Formula, Symmetry, System, Method, Remark, Result, experimental value
Ag1 Au1 Ca1 Y1, F-43m, "point defect Ag_Au⁰, 32-atom cell, from the pure elements", r2SCAN, -, E_f 1.17 eV, -
BeAg2SnS4, I-42m, "(100) surface, 10.5 Å film", HSE06, -, calculated E_g 1.68 eV, -
F3 K1 Mn1, P2_1/m, "(0 0 1) slab, 8.8 Å film", PBEsol+DMFT, not the ground state, calculated E_g 5.67 eV, -
Al3 Mn4 Ta1, P4/mmm, "(1 1 0) slab, 4.2 Å film", r2SCAN, -, E_surf 1.71 J m-2, -
Nb1 S8 Sn3, C2/m, -, r2SCAN+D3(BJ), -, cell volume per atom 22.5 A^3/atom, -
FeNb2O6, C2/m, "(001) surface, 6.0 Å film", LDA+U, -, magnetic moment per atom 0.44 Bohr magnetons per atom, -
Al1 Au2 Cu2 In3 Te8, C2, -, PBEsol, -, cell volume per atom 30.3 A^3/atom, -
Ag7 Cu2, R-3, "point defect V_Ag⁰ (next to 6 Ag and 6 Cu), 36-atom cell", r2SCAN, doubtful, electronic DOS in a window of about ±0.4 eV centered on the Fermi energy 0.247 states/eV per atom, -
Al1 In2 Sb3, Pmmn, "point defect F_i⁰, 24-atom cell, from the pure elements", PBEsol, -, E_f -3.11 eV, -
Ca1 Pt4 Sn2 Y1, P-6m2, "(11-20) slab, 9.0 Å film", r2SCAN, doubtful, electronic DOS in a window of about ±0.2 eV centered on the Fermi energy 0.431 states/eV per atom, -
Nb3 Ni4 Ti1, I4mm, -, PET-OMat-S (machine-learned potential), -, E_form -0.21 eV per atom, -
Pd2AgZn6, P-62m, "(10-10) surface, 12.8 Å film", r2SCAN, -, E_surf 1.22 J m-2, -
Al3 As8 Ga2 In3, Cm, "point defect Sn_Al (site 1 of 3), 1 in 9", SCAN+rVV10, doubtful: it includes the strain energy of another functional's geometry, energy of substitution 1.77 eV, -
B1 C3 V2 W2, Cm, -, LDA, doubtful: it includes the strain energy of another functional's geometry, enthalpy of mixing ΔH_mix from the Amm2 end members VWB2 and VWC2 332.9 meV atom⁻¹, -
Ba3ScHf2O9, P-3m1, "neutral N interstitial, 30-atom cell", BEEF-vdW, "doubtful: the average over energy may be far from the value at the Fermi level itself, and can even change the other way", electronic DOS in a window of about ±0.4 eV centered on the Fermi energy 0.091 states/eV per atom, -
Ni5InSn2, Cmmm, -, r2SCAN, -, calculated E_g 0.00 eV, -
cotunnite (PbCl2), -, -, HSE06, -, calculated E_g (direct) 4.069 eV, "band gap = 4.86 eV (probably a direct gap, at an unstated temperature, from optical spectra, on microcrystals embedded in NaCl)"
Al1 Mg1 Pt2, P4/mmm, "(1 1 0) slab, 8.2 Å film", HSE12s+SOC, -, calculated E_g 0.00 eV, -
Mg1 S2 Se1 Te1 Zn3, Pm, -, r2SCAN, -, elastic Debye temperature θ_D 283.3 K, -
Ba3SeF3, R-3, "As substituting for Se, 1 in 4", TM, -, calculated largest energy gap near the Fermi level 0.419 eV; calculated HOMO-LUMO energy gap ΔE_HL 0.000 eV, -
La1 P2 Y1, R-3m, "point defect Se_P, 25% Se", r2SCAN, -, electronic DOS in a window of about ±0.4 eV centered on the Fermi energy 0.245 states/eV per atom, -
As1 Ni2, Fm-3m, "(1 1 1) slab, 12.5 Å film", BLYP, -, vacuum work function 4.39 eV, -
Rh2 Ti2 Y1, I4/mmm, "(1 0 0) slab, 8.4 Å film", PBEsol, -, electronic DOS in a window of about ±0.2 eV centered on the Fermi energy 1.348 states/eV per atom, -
As2 Cu1 Fe2 H2 O10, P-1, -, PBEsol+DMFT, not the ground state, largest lasting magnetic moment of any d shell in the paramagnetic regime 4.718 μ_B; max. instantaneous d moment 4.745 μ_B, -